## SbSe (C2/m)
MACE-MPA-0 (machine-learned potential) results
remark: doubtful: it includes the strain energy of another functional's geometry
E<sub>form</sub>: -0.14 eV/atom

## Co<sub>3</sub>CuAl<sub>2</sub> intermetallic (P4mm)
PET-OMat-S (machine-learned potential) results
E<sub>form</sub>: -0.24 eV/atom

## Rh<sub>21</sub>NiPt<sub>2</sub> intermetallic (Immm)
r²SCAN results
E<sub>form</sub>: 0.00 eV/atom

## Hf<sub>2</sub>Rh<sub>2</sub>Au intermetallic (P4/mbm)
PET-OMat-S (machine-learned potential) results
E<sub>form</sub>: -0.74 eV/atom

## AuBa<sub>2</sub>O<sub>2</sub>I (R-3m)
rev-vdW-DF2 results
remark: doubtful: it includes the strain energy of another functional's geometry
E<sub>form</sub>: -2.11 eV/atom

## Nb<sub>3</sub>Ti<sub>3</sub>GeSi<sub>2</sub> (P-62m)
HSE results
remark: doubtful: it includes the strain energy of another functional's geometry
E<sub>form</sub>: -0.74 eV/atom

## IrBiO<sub>4</sub> (iridium bismuth oxide) (P2<sub>1</sub>/c)
r²SCAN results
E<sub>form</sub>: -1.01 eV/atom

## Zr5TaZn4 (P4/mmm)
r2SCAN+D3(BJ) results
E<sub>form</sub>: -0.23 eV/atom

## TaMnNi<sub>5</sub>Rh intermetallic (Pmmm)
r²SCAN results
E<sub>form</sub>: -0.30 eV/atom

## CsRb<sub>3</sub>Hg<sub>4</sub> intermetallic (P1)
r²SCAN results
E<sub>form</sub>: -0.25 eV/atom

## Pt3In (I4/mmm)
DFT-LDA results
E<sub>form</sub>: -0.29 eV/atom

## U<sub>4</sub>Ir<sub>4</sub>GaSn intermetallic (P4/m)
r²SCAN results
remark: doubtful: it includes the strain energy of another functional's geometry
E<sub>form</sub>: -0.64 eV/atom

## Sn<sub>2</sub>Ge<sub>3</sub>C (Imm2)
PBEsol+D3 results
remark: doubtful: it includes the strain energy of another functional's geometry
E<sub>form</sub>: 0.41 eV/atom

## elpasolite UNaCs<sub>2</sub>Cl<sub>6</sub>
PET-OMat-S+D3(BJ) (machine-learned potential) results
E<sub>form</sub>: -2.13 eV/atom
observed: formation enthalpy -2200 kJ/mol (298.15 K, solution calorimetry)

## PbSnS<sub>2</sub> (lead tin sulfide) (P2<sub>1</sub>/c)
rVV10 results
E<sub>form</sub>: -0.65 eV/atom

## SrCaPt<sub>6</sub>Ga<sub>4</sub> intermetallic (P6/mmm)
SevenNet-0 (machine-learned potential) results
E<sub>form</sub>: -0.85 eV/atom